Calculated properties

AgPH₂S [P4̄, no. 81] / r2SCANh / total magnetic moment per atom: 0.00 Bohr magnetons per atom
Zr₃Ta₃C [Fd3̄m, no. 227] / DFT-PBEsol / average volume per atom: 17.8 Å^3/atom
Be₄ThN₄ [Cmmm, no. 65], neutral V_N defect / DFT-r2SCAN / change in total supercell magnetisation on introducing a vacancy: 0.00 μ_B
Ti₇TcO₁₆ [P2₁/m, no. 11] / DFT-r2SCAN / average volume per atom: 11.5 Å^3/atom
Er₈WMo₇O₂₄ [P1̄, no. 2] / r2SCAN+U (remark: 4f moments left out) / maximum atomic magnetic moment μ_max: 1.68 μ_B / magnetic polarization J: 0.00 T / energy by which FM order is favored over the best competing order: -54 meV per magnetic atom
Pt₃Au [P4/mmm, no. 123] / DFT-r2SCAN (remark: the magnetic order is undecided) / total magnetic moment per atom: 0.20 Bohr magnetons per atom
Sr3In2Ge3O12 [Ia-3d] / r2SCAN+rVV10 / ρ: 5.64 g/cm^3 / energy relative to the most stable decomposition products: -41 meV atom⁻¹ / cohesive energy of the solid: 5.32 eV per atom
CdAlAsTe [Pmn2₁, no. 31] / DFT-HSE06 / calculated energy band gap: 1.64 eV
Cu₂HgSiSeS₃ [Cm, no. 8] / DFT-r2SCAN / enthalpy of formation: -0.46 eV per atom
BaPbS2 [P21/c] / DFT-r2SCAN / average volume per atom: 31.2 Å^3/atom
CsNaUS3 [Cmcm] / r2SCAN+rVV10 / ρ: 4.76 g/cm^3 / energy relative to the most stable decomposition products: 110 meV atom⁻¹ / cohesive energy of the solid: 4.46 eV per atom
Cd31MoTe24Se8 [Cmm2] / r2SCAN+rVV10 (remark: the magnetic order is undecided) / maximum atomic magnetic moment μ_max: 2.58 μ_B / magnetic polarization J: 0.02 T / energy by which FM order is favored over the best competing order: 0.0 meV per magnetic atom
GaAl6Sb7 [R3], interstitial H / the study of a defect (r2SCAN+rVV10, against HSE06's band edges) / ΔHf of the defect at EF = E_VBM + Eg/2 in its most favorable growth limit: 1.64 eV
Cd(SH)Br [P6₃mc, no. 186] / DFT-HSE06 / calculated smallest direct gap: 3.69 eV
GaCrSe₃ [P31c, no. 159] / r2SCAN+rVV10 (remark: the magnetic order is undecided) / total magnetic moment per atom: 0.60 Bohr magnetons per atom
IrSi₅P₃ [P1, no. 1] / DFT-r2SCAN / ρ: 4.58 g/cm^3 / energy relative to the most stable decomposition products: 30 meV atom⁻¹ / cohesive energy of the solid: 4.90 eV per atom
ordered Mg₀.₇₅Zn₀.₂₅Te [Pmn2₁, no. 31] / DFT-HSE06 / enthalpy of formation: -0.93 eV per atom
Y2CdGa3Ge [Cmcm] / DFT-r2SCAN / enthalpy of formation: -0.60 eV per atom
Zr4Fe7Si [R-3m] / DFT-r2SCAN / average vacancy-set energy: 2.71 eV
WSi₂N₄ [P6₃/mmc, no. 194] / r2SCAN+rVV10 / average volume per atom: 10.2 Å^3/atom
SrGdO₂F [Pnma, no. 62] / an estimate of Ce³⁺'s light (r2SCAN+U ΔSCF and a learned potential's force constants, scaled to measurement) / est. Ce(III) 5d-to-4f transition energy in emission: 2.19 eV
Pt4BeGe2Si [P21], (100) surface, slab: large / the study of adsorption in BEEF-vdW (on RPBE's structures) / σ_BEEF-vdW(ΔE_ads(H)): 0.06 eV / BEEF-vdW uncertainty in the adsorption energy of CO: 0.13 eV / BEEF-vdW ensemble uncertainty in the adsorption energy difference between H and CO: 0.12 eV
andradite garnet Ca₃Fe₂Si₃O₁₂ / r2SCAN+U+rVV10 / average volume per atom: 10.9 Å^3/atom [experiment: volume 10.94 Å³/atom (100 K, diffraction)]
Sr23HgZr4O32 [Cmmm], no spin / PBE0 / ρ: 4.97 g/cm^3